C2H9Cl2NNiO4 (P21): calculated and measured properties

### Volume
| source | value | notes |
|---|---|---|
| r2SCAN+U+rVV10 | 9.51 Å³/atom | calculated |
| experiment | 9.82 Å³/atom | 293 K, diffraction |